monoclinic WCrSi4 (space group C2/m, No. 12), (100) surface, 11.5 Å thick layer
functional: PBEsol
remark: doubtful
density of states within about 0.2 eV of the Fermi level: 0.556 states/eV per atom

rock-salt zirconium nitride, (110) surface, 19.3 Å thick layer
functional: PBE
density of states within about 0.2 eV of the Fermi level: 0.367 states/eV per atom

Co (space group Fm-3m), (001) surface, 19.3 Å film
functional: PBEsol
density of states within about 0.2 eV of the Fermi level: 1.145 states/eV per atom
spin polarisation near the Fermi level: -74.18 %
largest spin moment on one atom: 1.806 μB

W2Mo (space group Fmmm)
functional: PBE
density of states within about 0.2 eV of the Fermi level: 0.514 states/eV per atom
mean Fermi velocity: 7.419 10⁵ m/s

tetragonal FeCoNi (space group I4mm, No. 107)
functional: r2SCAN
density of states within about 0.2 eV of the Fermi level: 0.822 states/eV per atom
mean Fermi velocity: 3.218 10⁵ m/s
spin polarisation near the Fermi level: -64.93 %
largest spin moment on one atom: 2.820 μB

D023 hafnium trialuminide
functional: PBE
density of states within about 0.2 eV of the Fermi level: 0.274 states/eV per atom

tetragonal V2RuFe (space group P4/mmm, No. 123), (110) surface, 4.1 Å thick layer
functional: PBEsol
remark: doubtful
density of states within about 0.2 eV of the Fermi level: 0.873 states/eV per atom

CGeSi4 (space group Imm2), (100) surface, 7.2 Å film
functional: LDA
density of states within about 0.2 eV of the Fermi level: 0.266 states/eV per atom

fluorite-type PtAl2 (space group Fm-3m), (111) surface, 3.4 Å film
functional: PBEsol+SOC
density of states within about 0.2 eV of the Fermi level: 0.541 states/eV per atom

tetragonal NaBi (space group P4/mmm, No. 123), (110) surface, 14.4 Å thick layer
functional: AM05
remark: doubtful
density of states within about 0.2 eV of the Fermi level: 0.463 states/eV per atom

rhombohedral CoPd (space group R-3m, No. 166)
functional: LDA
density of states within about 0.2 eV of the Fermi level: 1.122 states/eV per atom
mean Fermi velocity: 3.450 10⁵ m/s
spin polarisation near the Fermi level: -75.26 %
largest spin moment on one atom: 1.825 μB
expt.: CoPd (alloy, Fm-3m): ordered moment 2 μB (for Co, neutron diffuse scattering)

fcc silver, (001) surface, 8.2 Å thick layer
functional: PBEsol
density of states within about 0.2 eV of the Fermi level: 0.288 states/eV per atom